With DFT-PBEsol, we obtain for a (101)-oriented tetragonal RbAu₄In₂ surface (I4/mcm, #140) (15.1 Å thick film) a DOS near EF (about ±0.2 eV) of 0.336 states/eV per atom.
With DFT (LDA), we obtain for the (001) surface of MgSiO3 (C2/m) (5.5 Å film) an electron affinity of 3.93 eV.
Calculations on neutral N at an interstitial site in tetragonal Fe₂CoAl (P4/mmm, #123) (32-atom host supercell, chemical potentials taken from the elemental phases) with DFT (r2SCAN) (remark: doubtful: it includes the strain energy of another functional's geometry) yield a formation enthalpy of 0.46 eV.
Calculations on trigonal NbWMo₂S₈ (P3m1, #156) with DFT (LDA) (remark: doubtful) yield a DOS near EF (about ±0.4 eV) of 0.188 states/eV per atom.
Calculations on a (112̄0) thin film of YAlO₃ (thickness ≈ 8 Å, indices referred to the ordered cell, S substituted for the outermost O) with HSE06@PBE yield a valence band maximum below the vacuum level of 8.23 eV.
Calculations on a (010)-oriented orthorhombic AlBN₂ surface (Pmc2₁, #26) (15.1 Å thick film) with hybrid DFT (HSE06) yield a calculated minimum direct band gap of 3.365 eV.
Calculations on a (110)-oriented tetragonal V₂MnFe surface (P4/mmm, #123) (6.0 Å thick film) with MACE-MPA-0 (machine-learned potential) yield a surface energy γ of 2.56 J m-2.
Calculations on a (010)-oriented monoclinic Hg₂SSe surface (Cm, #8) (4.3 Å thick film) with PET-OMAD-S (machine-learned potential) yield a surface energy γ of 0.14 J m-2.
Calculations on a (112̄0)-oriented trigonal NaSbTe₂ surface (P3m1, #156) (10.4 Å thick film) with DFT-PBEsol yield a z_max − z_min of the slab's atomic positions of 8.120 angstrom.
With DFT (LDA), we obtain for substitutional Sn on the Al site in rhombohedral ScAlO₃ (R3c, #161) (1 in every 8 substituted) a total magnetization of the cell of 0.987 μB and a largest on-site spin moment of 0.113 μB.
Experiment gives GaTe0.5Se0.5 (alloy, monoclinic, C2/m) a band gap of 1.8 eV (nanostructure, photoluminescence). Calculations on Ga2TeSe (P63mc) with HSE06@PBE yield a calculated minimum direct band gap of 1.068 eV.
With DFT (LDA), we obtain for a neutral Se-on-Mo antisite (next to 6 Se) in hexagonal MoSSe (P6̄m2, #187) (24-atom host supercell, chemical potentials taken from the elemental phases) (remark: doubtful: it includes the strain energy of another functional's geometry) a formation enthalpy of 5.33 eV.